Calculated properties

Experimentally, NbNO (P21/c) has a band gap of 2.1 eV (film). HSE06@PBE gives NbNO [I41md] (biaxially strained by +1.5% in the (001) plane) a computed energy gap of 2.35 eV.